{"formula": "cubic CdCsCl3", "sg": "Pm-3m, No. 221", "case": "+4.5% biaxial strain in (001), no Poisson relaxation", "xc": "HSE06@PBE", "theoretical Eg [eV]": 2.7, "expt.": "unstrained CdCsCl3 (P63/mmc): optical gap 4.75 eV (optical absorption)"}
{"formula": "Al3P2Sb", "sg": "I-4m2, No. 119", "case": "(001) in-plane biaxial strain of +2%", "xc": "WC", "theoretical Eg [eV]": 1.0}
{"formula": "Al3CoMn2", "sg": "P4/mmm, No. 123", "xc": "MVS", "remark": "doubtful", "theoretical Eg [eV]": 0.0}
{"formula": "V3SnN", "sg": "Pm-3m", "xc": "r2SCAN meta-GGA", "theoretical Eg [eV]": 0.0}
{"formula": "D022 Ni3W", "xc": "GAM", "theoretical Eg [eV]": 0.0}
{"formula": "PdAuSrSi2", "sg": "I-4m2, No. 119", "xc": "r2SCAN meta-GGA", "theoretical Eg [eV]": 0.0}
{"formula": "Al2GaInP4", "sg": "I-4, No. 82", "xc": "BLYP", "theoretical Eg [eV]": 1.6}
{"formula": "RaP2O6", "sg": "P-31m, No. 162", "case": "in the RaAs2O6 lattice", "xc": "DFT-LDA", "theoretical Eg [eV]": 3.4}
{"formula": "TiPbSc2O6", "sg": "R3, No. 146", "case": "(0001) in-plane biaxial strain of +3.6%", "xc": "r2SCAN meta-GGA", "theoretical Eg [eV]": 2.6}
{"formula": "CuRbCs4O2S", "sg": "P4/mmm, No. 123", "xc": "DD-r2SCANH+SOC", "theoretical Eg [eV]": 3.4}
{"formula": "M'-YTaO4", "sg": "P2/c", "xc": "SOGGA", "theoretical Eg [eV]": 4.0, "expt.": "optical gap 5.1 eV (at an unstated temperature, from absorption and luminescence, on a powder)"}
{"formula": "HfSnPtSe3S3", "sg": "P1", "xc": "vdW-DF-cx", "theoretical Eg [eV]": 1.0}
{"formula": "GaWTaTi", "sg": "F-43m, No. 216", "case": "in the TiTaWAl lattice", "xc": "rSCAN", "theoretical Eg [eV]": 0.0}
{"formula": "InCuPdTi", "sg": "F-43m, No. 216", "xc": "OFR2", "theoretical Eg [eV]": 0.0}
{"formula": "Sc2Cd2C", "sg": "R-3m", "xc": "HSE06 hybrid DFT", "theoretical Eg [eV]": 0.0}
{"formula": "Cs2Te5", "sg": "C2/m, No. 12", "xc": "TPSSh", "theoretical Eg [eV]": 1.1}
{"formula": "IrHfLiGe", "sg": "F-43m, No. 216", "case": "shear strain of +3% between the [001] and [110] directions", "xc": "HSE06 hybrid DFT", "theoretical Eg [eV]": 1.8}
{"formula": "In4PSb3", "sg": "Amm2", "case": "on the lattice of Ga4PSb3", "xc": "HSE06 hybrid DFT", "remark": "doubtful: the cells may differ in a second way, such as a distortion that only some of them made, so their differences needn't come from the stated change", "theoretical Eg [eV]": 0.7}
{"formula": "h-MgO", "sg": "P63/mmc, No. 194", "case": "+1.5% biaxial strain in (11-20), no Poisson relaxation", "xc": "DFT-LDA", "theoretical Eg [eV]": 3.2, "expt.": "unstrained MgO (cubic, Fm-3m): band gap 7.5 eV"}
{"formula": "MgSrBaAs2", "sg": "Cmc21, No. 36", "case": "1.5 GPa", "xc": "HSE06 hybrid DFT", "theoretical Eg [eV]": 1.5}
{"formula": "AlNbZr", "sg": "P63/mmc, No. 194", "xc": "HSEsol", "theoretical Eg [eV]": 0.0}
{"formula": "BiIn2Au2Sb", "sg": "P-4m2, No. 115", "xc": "HSE06 hybrid DFT", "theoretical Eg [eV]": 0.0}
{"formula": "PdSi2", "sg": "Fm-3m", "xc": "HSE06 hybrid DFT", "theoretical Eg [eV]": 0.0}
{"formula": "ZrTlLiF6", "sg": "P312, No. 149", "xc": "HSE06 hybrid DFT", "theoretical Eg [eV]": 6.8}